MACE-MPA-0 (machine-learned potential) predicts that Co2 Fe1 Mn1 Ni4 in P-4m2 (remark: without LO-TO splitting) has an ω_max(Γ) of 259 cm-1. rigid-ion Morse (force field) gives Ba1 Ca1 O6 Ti2 in P4mm (remark: doubtful: it relaxed to a cell whose proportions differ from the given one's by over 8%; without LO-TO splitting) an ω_max(Γ) of 747 cm-1. MACE-MPA-0 (machine-learned potential) predicts that Hf1 O8 Si1 Zr2 in Amm2 (remark: without LO-TO splitting) has an ω_max(Γ) of 824 cm-1. Measurements on AlN (F-43m) find a highest zone-centre phonon of 646 cm⁻¹ (film, infrared spectroscopic ellipsometry). MEAM (force field) predicts that aluminum nitride in F-43m (+2% equibiaxial strain in (111), other strain components zero) (remark: without LO-TO splitting) has an ω_max(Γ) of 743 cm-1.